Formula & Space group & Case & Functional & Result & expt. \\
\hline
NbSe & P-6m2 & - & DFT (r2SCAN) & lattice parameter a 3.441 angstrom; lattice parameter c 3.476 angstrom; volumetric mass density 8.006 g cm⁻³; average distance from each atom to its closest neighbor 2.640 angstrom; mean interatomic distance between niobium and its 6 nearest neighbouring atoms 2.640 angstrom & - \\
rhombohedral Zn4Mg3Se7 & R3m & S_Se center (site 7 of 7), 1 in 21 & hybrid DFT (HSE06) & lattice parameter a 4.092 angstrom; lattice parameter c 70.42 angstrom; average distance from the impurity site to the 4 nearest atoms 2.452 angstrom; ΔV_atom/V_atom -0.718 % & - \\
trigonal Pd2ZrO6 & P-31m & Pt_Pd center, 1 in 6 & DFT (r2SCAN) & lattice parameter a 5.109 angstrom; lattice parameter c 4.515 angstrom; average distance from the impurity site to the 6 nearest atoms 1.998 angstrom; ΔV_atom/V_atom 0.336 % & - \\
orthorhombic ZrI2Cl & Amm2 & - & r2SCAN+D3(BJ) & lattice parameter a 6.424 angstrom; lattice parameter b 12.33 angstrom; lattice parameter c 7.318 angstrom & - \\
hexagonal Co12Y2P7 & P-6 & - & DFT (r2SCAN) & lattice parameter a 8.903 angstrom; lattice parameter c 3.633 angstrom & a = 9.055 Å (powder X-ray diffraction) \\
rhombohedral Cr2SrBa2O8 & R3m & N_O center (site 1 of 4), 1 in 16 & DFT (r2SCAN) & lattice parameter a 5.678 angstrom; lattice parameter c 21.00 angstrom; mean nearest-neighbor distance d_NN of the dopant site 1.605 angstrom; ΔV_atom/V_atom 0.093 % & - \\
Ag5Al3 & R3m & - & DFT (r2SCAN) & lattice parameter a 2.923 angstrom; lattice parameter c 54.10 angstrom & - \\
tetragonal AlGa4CuTe8 & P-42m & - & DFT (r2SCAN) & lattice parameter a 5.951 angstrom; lattice parameter c 12.05 angstrom & - \\
α-cristobalite silicon dioxide & - & C_Si center, 1 in 16 & DFT (r2SCAN) & lattice parameter a 4.877 angstrom; lattice parameter c 6.796 angstrom; average distance from the impurity site to the 4 nearest atoms 1.391 angstrom; ΔV_atom/V_atom -6.065 % & - \\
tetragonal Cu4CsS3 & P4/mmm & Co_Cu center, 1 in 16 & DFT (r2SCAN) & lattice parameter a 3.939 angstrom; lattice parameter c 9.752 angstrom; average distance from the impurity site to the 4 nearest atoms 2.311 angstrom; ΔV_atom/V_atom 0.184 % & - \\
rhombohedral Al3IrMg2 & R-3m & Mn_Ir center, 1 in 8 & DFT (r2SCAN) & lattice parameter a 5.274 angstrom; lattice parameter c 12.46 angstrom; average distance from the impurity site to the 6 nearest atoms 2.582 angstrom; ΔV_atom/V_atom 0.502 % & - \\
Ti2InAl & P4/mmm & - & DFT (r2SCAN) & lattice parameter a 2.896 angstrom; lattice parameter c 8.346 angstrom; volumetric mass density 5.633 g cm⁻³; average distance from each atom to its closest neighbor 2.828 angstrom; minimum atomic pair distance r_min 2.805 angstrom & - \\